DFT results

r2SCAN+rVV10 gives Sn2GeBr5 (P-3m1) a mean atomic volume of 33 Å^3/atom. DFT (r2SCAN) predicts that UOTe (P4/nmm) has a mean atomic volume of 21 Å^3/atom. In experiments on it, the volume is 20.12 Å³/atom (diffraction). r2SCANh gives the lithium copper selenide Li4Cu2Se3 (C2/m) a mean atomic volume of 17 Å^3/atom. DFT-PBE predicts that CuPtO3 (Cmmm) has a mean atomic volume of 12 Å^3/atom.